{"compound": "La2YInN", "space_group": "P4/mmm", "method": "PET-OMAD-S (machine-learned potential)", "volume [Å³ per atom]": 24.9}
{"compound": "half-Heusler TiCoAs", "system": "16 GPa", "method": "r²SCAN", "volume [Å³ per atom]": 13.3}
{"compound": "Li2O", "space_group": "Fm-3m", "system": "+2.4% uniaxial strain along [110]", "method": "LDA", "volume [Å³ per atom]": 7.7, "measured": "unstrained Li2O (Fm-3m): volume = 8.22 Å³/atom (diffraction)"}
{"compound": "BaSrY4O8", "space_group": "F-43m", "method": "LDA", "volume [Å³ per atom]": 16.3}
{"compound": "NaSrHgBi", "space_group": "F-43m", "method": "HSEsol", "volume [Å³ per atom]": 29.8}
{"compound": "Ga3BN3As", "space_group": "P3m1", "method": "r2SCAN+SOC", "volume [Å³ per atom]": 12.9}
{"compound": "ScAgCuIn", "space_group": "F-43m", "system": "(001)-plane biaxial strain: +1%", "method": "SG4", "volume [Å³ per atom]": 17.4}
{"compound": "LiZnSH", "space_group": "R-3m", "method": "PBEsol", "volume [Å³ per atom]": 14.1}
{"compound": "VOs", "space_group": "Pm-3m", "method": "PBEsol", "volume [Å³ per atom]": 13.4}
{"compound": "GaB3PAs3", "space_group": "Cm", "method": "PET-OMat-S (machine-learned potential)", "volume [Å³ per atom]": 15.5}
{"compound": "Cs2SrMgBr6", "space_group": "Fm-3m", "method": "MACE-MPA-0 (machine-learned potential)", "volume [Å³ per atom]": 37.5}
{"compound": "Mo5Al", "space_group": "P2/m", "method": "HSE06", "volume [Å³ per atom]": 15.2}
{"compound": "Fe7Al2", "space_group": "P-3m1", "system": "+3.6% biaxial strain in the (0001) plane", "method": "HSE12s", "volume [Å³ per atom]": 14.3}
{"compound": "Y2Ag2Te3Se", "space_group": "Cm", "method": "PBEsol", "volume [Å³ per atom]": 27.0}
{"compound": "AuSnSb", "space_group": "F-43m", "method": "PBEsol+D3", "volume [Å³ per atom]": 24.8}
{"compound": "Zr2InC", "space_group": "R3m", "method": "PET-MAD-S 1.6 (machine-learned potential)", "volume [Å³ per atom]": 18.5}
{"compound": "Rb2SrCd2S4", "space_group": "C2/m", "method": "PBEsol", "volume [Å³ per atom]": 27.9}
{"compound": "cubic TiS2", "method": "PET-OMAD-S (machine-learned potential)", "volume [Å³ per atom]": 18.5, "measured": "TiS2 (C2/m): volume = 39.12 Å³/atom (diffraction)"}
{"compound": "NaLi2BiBr6", "space_group": "R-3", "method": "r2SCAN+SOC", "volume [Å³ per atom]": 29.3}
{"compound": "orthorhombic PtSi", "system": "(100)-plane biaxial strain: +3%", "method": "LDA", "volume [Å³ per atom]": 15.2, "measured": "unstrained PtSi (Pnma): volume = 14.79 Å³/atom (diffraction)"}
{"compound": "Cd2MnTe3", "space_group": "P6_3mc", "method": "PBEsol", "remark": "not the ground state", "volume [Å³ per atom]": 32.8}
{"compound": "Ba2ZnO2BrCl", "space_group": "Cm", "method": "PBEsol", "volume [Å³ per atom]": 23.3}
{"compound": "YPtSb", "space_group": "F-43m", "method": "LDA", "volume [Å³ per atom]": 22.6, "measured": "volume = 23.05 Å³/atom (diffraction)"}
{"compound": "CdAl2", "space_group": "Fm-3m", "method": "PET-OMat-S (machine-learned potential)", "volume [Å³ per atom]": 21.5}
{"compound": "BaLa2InN", "space_group": "P4/mmm", "method": "PBEsol", "volume [Å³ per atom]": 28.0}
{"compound": "VRuCoSi3", "space_group": "R3m", "system": "(0001)-plane biaxial strain: -1%", "method": "PBEsol", "volume [Å³ per atom]": 13.7}
{"compound": "BaSiF6", "space_group": "R-3m", "system": "uniaxially strained by +2% along [0001]", "method": "LDA", "volume [Å³ per atom]": 12.3, "measured": "unstrained BaSiF6 (R-3m): volume = 13.08 Å³/atom (diffraction)"}
{"compound": "Zn4SSeTe2", "space_group": "Cm", "system": "uniaxially strained by +3% along [010]", "method": "r²SCAN", "volume [Å³ per atom]": 25.1}
{"compound": "La3ZnIn2", "space_group": "P4/mmm", "system": "+0.75% biaxial strain in the (001) plane", "method": "r²SCAN", "volume [Å³ per atom]": 29.6}
{"compound": "Sc3Pd2Cu", "space_group": "P4/mmm", "method": "r2SCAN+rVV10", "volume [Å³ per atom]": 17.4}
{"compound": "LaAu2Ge2", "space_group": "I4/mmm", "method": "WC", "volume [Å³ per atom]": 20.6}
{"compound": "PtNi2Ge4", "space_group": "R-3m", "method": "MACE-MPA-0 (machine-learned potential)", "volume [Å³ per atom]": 15.8}